Simulation summary

## InN3Sc2, (001) film, approx. thickness: 10 Å, orientation: {110} (parent cubic basis), substitution: Y for outermost Sc
revPBE results
CBM depth below vacuum: 1.64 eV

## BaPbSSe (R3m), (11-20)-oriented surface, 9.0 Å thick layer
DFT-PBEsol results
CBM depth below vacuum: 2.24 eV

## alpha-germanium selenide, sheet, layer count 3
rev-vdW-DF2 results
CBM depth below vacuum: 3.85 eV
experimental value: GeSe (Pnma): electron affinity 4.27 eV (ionisation energy less the band gap)

## CsGaSe3 (P21/c), (010) surface, 12.8 Å film
vdW-DF-cx results
CBM depth below vacuum: 2.15 eV